Calculated properties

| Formula | Symmetry | System | Theory | Remark | Result | measured |
|---|---|---|---|---|---|---|
| YWN2 | P-1 | - | r2SCAN | - | E_f -1.06 eV/atom | - |
| Hf₂NbC₃ | P-3m1, no. 164 | - | r2SCAN | - | E_f -0.95 eV/atom | - |
| RbAg₂Te₂ | I4/mmm, no. 139 | - | r2SCAN+rVV10 | - | G-modulus 12 GPa; Young's modulus (Y) 31 GPa | - |
| Ca₆Al₂O | C2/m, no. 12 | - | HSE06 | - | computed bandgap energy 0.00 eV | - |
| magnesium orthotellurate (Mg₃TeO₆) | R-3, no. 148 | (14-50)-oriented surface | r2SCAN | - | surface energy σ 1.49 J m-2 | - |
| ScTe | P63/mmc | - | r2SCAN+rVV10 | - | V/N 25.1 Å³/atom | volume = 24.71 Å³/atom (293 K, diffraction) |
| (100)-oriented KAg₃S₂ surface | Fd-3m, no. 227 | - | r2SCAN+rVV10 | - | surface energy σ 0.45 J m-2 | - |
| beta′-AgZn | Pm-3m, no. 221 | - | r2SCAN | - | total magnetic moment per atom 0.00 Bohr magnetons per atom | - |
| (11-20)-oriented Gd₆RuBi₂ surface | P-62m, no. 189 | - | r2SCAN | - | surface energy σ 0.84 J m-2 | - |
| Ba2SrWO6 | C2/m | - | r2SCAN | - | E_f -3.00 eV/atom | - |
| MgZrN2 | I41/amd | - | r2SCAN | - | computed bandgap energy 1.01 eV | - |
| YIr₂O₆ | P-31m, no. 162 | - | r2SCAN | without scattering by spins | lattice thermal conductivity along the a axis at 300 K from the Boltzmann transport equation with r2SCAN 11.29 W/mK; b-axis κl at T = 300 K obtained by solving the BTE with the r²SCAN functional 11.29 W/mK; c-axis lattice thermal conductivity at 300 K from the Boltzmann transport equation with r2SCAN 7.09 W/mK; directionally averaged lattice thermal conductivity κl at 300 K for a monoisotopic composition (Peierls–Boltzmann equation, r2SCAN) 9.92 W/mK; maximum directional lattice thermal conductivity at 300 K from the Boltzmann transport equation with r2SCAN 11.29 W/mK | - |
| Y₃PdO | Cmcm, no. 63 | - | Boltzmann equation in r2SCAN | - | fractional contribution of intermode tunnelling to κph at T = 300 K from the phonon Boltzmann equation in r2SCAN 9.02 %; r2SCAN Boltzmann-equation mean phonon linewidth relative to frequency at 300 K 3.58 % | - |
| Fe₂MnGa | P4/mmm, no. 123 | - | r2SCAN+DMFT at 600 K with a fixed double counting | - | relative change in resistivity for a tenfold reduction in the assumed scattering rate 4 %; DMFT-calculated S²/ρ in the PM phase at 600 K 0.0 μW/(cm K²); electronic thermal conductivity κe in the paramagnetic state at 600 K from DMFT 11.1 W/mK | - |
| LaSeBr | P2₁/c, no. 14 | - | r2SCAN+rVV10 | - | total magnetic moment per atom 0.00 Bohr magnetons per atom | - |
| barium hexaselenohypodiphosphate (Ba₂P₂Se₆) | P2₁/c, no. 14 | - | r2SCAN | - | clamped-ion permittivity ε∞ computed with the r2SCAN functional 5.41 | - |
| TlMn2S4 | P2/m | - | r2SCAN | - | G-modulus 17 GPa; Young's modulus (Y) 45 GPa | - |
| GaAlSe₃ | Cc, no. 9 | - | Boltzmann equation in r2SCAN | - | fractional contribution of intermode tunnelling to κph at T = 300 K from the phonon Boltzmann equation in r2SCAN 1.07 %; max-to-min anisotropy ratio of the phonon thermal conductivity at 300 K from r²SCAN BTE calculations 1.40; lattice thermal conductivity along the least conductive direction at 300 K (BTE, r2SCAN) 5.15 W/mK; r2SCAN Boltzmann-equation mean phonon linewidth relative to frequency at 300 K 0.91 %; r²SCAN-calculated mean κph at 300 K 6.1 W/mK | - |
| BaLu₂Te₄ | Pnma, no. 62 | - | HSE06 | - | computed bandgap energy 1.40 eV | - |
| calcium orthogermanate (Ca₂GeO₄) | P2₁/c, no. 14 | - | r2SCAN | - | lattice thermal conductivity along the a axis at 300 K from the Boltzmann transport equation with r2SCAN 2.04 W/mK; b-axis κl at T = 300 K obtained by solving the BTE with the r²SCAN functional 2.51 W/mK; c-axis lattice thermal conductivity at 300 K from the Boltzmann transport equation with r2SCAN 2.16 W/mK; phonon MFP at 50% of cumulative κL at 300 K from the Boltzmann transport equation with r2SCAN 8.7 nm; directionally averaged lattice thermal conductivity κl at 300 K for a monoisotopic composition (Peierls–Boltzmann equation, r2SCAN) 2.25 W/mK; four-phonon contribution to the total scattering rate of heat-carrying phonons at 300 K (BTE, r2SCAN) 16.5 % | Ca2GeO4 (cunyite, Pnma): thermal conductivity = 0.03 W/(cm K) (298 K, Cr4+-doped laser crystal) |
| MgZnTeSe | R3m | - | r2SCAN's bands fitted to HSE06's (with spin-orbit coupling) | - | input bandgap (HSE06+SOC) 2.25 eV | - |
| La₃AsS₆ | Cmc2₁, no. 36 | - | AMSET (on r2SCAN's bands) | - | electron mobility (μe) in the PD 5.4 cm2/V·s; hole mobility in the photodiode 7.4 cm2/V·s | - |
| calcia (CaO) | - | - | r2SCAN+rVV10 | - | G-modulus 84 GPa; Young's modulus (Y) 204 GPa | shear modulus = 76.1 GPa (lime, ultrasonic), Young's modulus = 181 GPa (polycrystal, 273 K) |
| Sc2Zr5O13 | R3 | - | r2SCAN, for one domain at 0 K | - | unsigned longitudinal piezoelectric modulus d in the c direction 9.8 pC/N | - |